Calculated properties

At the GFN1-xTB (tight binding) level, GaAl₂P₂As in Cm shows a lowest zone-center optical phonon frequency (negative if imaginary) of 52.32 cm-1.

According to PET-OMat-S (machine-learned potential), ordered Si₀.₅Sn₀.₅ in F4̄3m (+2% uniaxial strain along [111]) has a lowest zone-center optical phonon frequency (negative if imaginary) of 327.2 cm-1.

According to DFT (PBE), Pb₂AlNbO₆ in P4/mmm (+1% biaxial strain in the (001) plane) has a lowest zone-center optical phonon frequency (negative if imaginary) of -146.9 cm-1.

At the PET-OMAD-S (machine-learned potential) level, ordered AlP₀.₅As₀.₅ in P3m1 shows a lowest zone-center optical phonon frequency (negative if imaginary) of 77.95 cm-1.

According to DFT (PBE), LaCuOS in P4/nmm has a lowest zone-center optical phonon frequency (negative if imaginary) of 61.06 cm-1, an average ε∞ of 7.366 and a directionally averaged long-wavelength refractive index of 2.714.

At the RPBE+D3 level, LiCl in P6₃/mmc shows a lowest zone-center optical phonon frequency (negative if imaginary) of 92.10 cm-1, an average ε∞ of 2.883, a directionally averaged long-wavelength refractive index of 1.698 and a birefringence Δn (ne − no) of -0.003. Measurements on LiCl (Fm-3m) find an electronic permittivity of 2.68. Measurements on LiCl (NaCl type, Fm-3m) find a refractive index of 1.662 (at 589 nm, 291 K).

At the DFT (PBEsol) level, HfSnO₄ in Cmmm (+2.4% uniaxial strain along [100]) shows a lowest zone-center optical phonon frequency (negative if imaginary) of 116.2 cm-1.

At the rigid-ion Morse (force field) level, BaGe₂O₅ in P1̄ shows a lowest zone-center optical phonon frequency (negative if imaginary) of 95.66 cm-1.

According to PET-OMat-S (machine-learned potential), Sr3Mn2O8 in R-3m has a lowest zone-center optical phonon frequency (negative if imaginary) of -69.74 cm-1.

According to DFT (PBE), Sc₂AlN₃ in I4/mmm (+1.2% biaxial strain in the (110) plane) has a lowest zone-center optical phonon frequency (negative if imaginary) of -101.5 cm-1.

According to MACE-MPA-0 (machine-learned potential), BaCaZr2O6 in I-42m has a lowest zone-center optical phonon frequency (negative if imaginary) of -110.5 cm-1.

According to PET-MAD-S 1.6 (machine-learned potential), CuPt-ordered In₀.₅Ga₀.₅Sb (-2.4% biaxial strain in the (0001) plane, other dimensions held) has a lowest zone-center optical phonon frequency (negative if imaginary) of 36.88 cm-1.

According to DFT (PBEsol), alpha-Sc has a lowest zone-center optical phonon frequency (negative if imaginary) of 137.1 cm-1.

According to DFT (PBE), ScGa₄AlN₆ in Cm has a lowest zone-center optical phonon frequency (negative if imaginary) of 145.5 cm-1, an average ε∞ of 5.885 and a directionally averaged long-wavelength refractive index of 2.426.

According to GFN1-xTB (tight binding), osbornite (TiN) (+2% uniaxial strain along [001]) has a lowest zone-center optical phonon frequency (negative if imaginary) of 240.6 cm-1.

According to DFT (PBE), KLaTi₂O₆ in Amm2 has a lowest zone-center optical phonon frequency (negative if imaginary) of 59.30 cm-1.

According to PET-OMat-S (machine-learned potential), KRuMnAs2 in I-4m2 has a lowest zone-center optical phonon frequency (negative if imaginary) of 94.66 cm-1.

According to SevenNet-0+D3(BJ) (machine-learned potential), ordered W₀.₅Mo₀.₅Se₂ in P6̄m2 has a lowest zone-center optical phonon frequency (negative if imaginary) of 16.71 cm-1.

At the DFT-LDA level, 1T-TiSe2 in P-3m1 shows a lowest zone-center optical phonon frequency (negative if imaginary) of 144.0 cm-1.

According to DFT (PBEsol), defect chalcopyrite CdAl₂Se₄ in I4̄ (+2.4% biaxial strain in the (001) plane, other dimensions held) has a lowest zone-center optical phonon frequency (negative if imaginary) of 63.39 cm-1, an average ε∞ of 6.309 and a directionally averaged long-wavelength refractive index of 2.512.

According to DFT (PBE), Al2O3 in R3m (-3% biaxial strain in the (0001) plane) has a lowest zone-center optical phonon frequency (negative if imaginary) of 166.7 cm-1.

According to PET-OMAD-S (machine-learned potential), TaSiC2 in P3m1 has a lowest zone-center optical phonon frequency (negative if imaginary) of 67.23 cm-1.

At the DFT (PBE) level, ZrSiC₂ in P3m1 (+3% uniaxial strain along [1-100], other dimensions held) shows a lowest zone-center optical phonon frequency (negative if imaginary) of 42.78 cm-1.

According to PBE+D3(BJ), InN in F4̄3m (-2% biaxial strain in the (001) plane) has a lowest zone-center optical phonon frequency (negative if imaginary) of 452.9 cm-1.